First-principles data

crystal, symmetry, system, functional, volume [Å³/atom], expt.
NbO₂F, P6/mmm, -, DFT (r2SCAN), 16.6, -
SbAsTe4, P21, -, r2SCAN+rVV10, 32.2, -
Rb2AgCuF6, Fm-3m, -, DFT (PBE), 15.9, -
FeVO₄, P3₁21, -, DFT (r2SCAN), 16.4, FeVO4 (Cmcm): volume 11.86 Å³/atom (diffraction)
ZrAuGa, F-43m, -, r2SCANh, 20.4, -
AgCrF5, P2/m, -, r2SCAN+U, 14.1, -
AgBr₂, R-3m, -, HSEsol, 35.3, -
Cs2ZrCl4F2, C2/m, -, r2SCAN+rVV10, 28.9, -
Li₅(CN₂)N, P3m1, spin polarisation off, DFT (r2SCAN), 9.6, -
zircon-type GdAsO₄, -, -, DFT (r2SCAN), 13.6, -
Mn₂TaGa, Fm-3m, -, DFT (r2SCAN), 14.6, -
AgIBr, Cmce, -, r2SCAN+rVV10, 30.1, -
BaSc2F8, Cmmm, -, r2SCAN+rVV10, 18.4, -
RbKAu₂Te₂, Pmma, -, DFT (r2SCAN), 35.7, -
TlTaSe3, P63mc, -, DFT (PBE), 28.3, -
LiCaPb, P-6m2, -, DFT (PBE), 26.2, "volume 25.73 Å³/atom (293 K, diffraction)"
Bi₂₅O₂₄Cl₂₇, Cmmm, spin polarisation off, r2SCAN+rVV10, 20.1, -
La₂PH₃, P-3m1, -, r2SCANh, 16.3, -
MgCo6Ge6, P6/mmm, -, DFT (PBE), 13.2, volume 13.27 Å³/atom (diffraction)
Dy₂SeSCl₂, Pmm2, -, vdW-DF3-opt2, 27.1, -
Sc₂SnH₂, I4/mmm, -, DFT (r2SCAN), 13.9, -
NaScSnS₄, P4₁22, -, DFT (r2SCAN), 23.4, -
Ba₅Se₄, I4/m, -, r2SCAN+rVV10, 39.7, -
BaTiF₆, Fm-3m, -, hybrid DFT (HSE06), 22.2, -
Na₂PdSb₂, Cmcm, -, HSEsol, 26.2, -
B19 MgCd, -, -, r2SCANh, 20.9, volume 21.31 Å³/atom (diffraction)
K₂Cu₂TiS₄, P4₂/mcm, -, HSEsol, 21.4, -
ErFe₄P₂, P4₂/mnm, -, DFT (r2SCAN), 13.7, -
MnCl₃, R-3, -, hybrid DFT (HSE06), 22.6, -
CoCrO₄, I-4, -, DFT (r2SCAN), 19.7, CoCrO4 (Cmcm): volume 11.92 Å³/atom (diffraction)
KGa3, I-4m2, -, DFT (r2SCAN), 23.8, volume 24.30 Å³/atom (diffraction)
Mn₂FeCrO₆, Ibca, -, r2SCAN+U, 10.4, -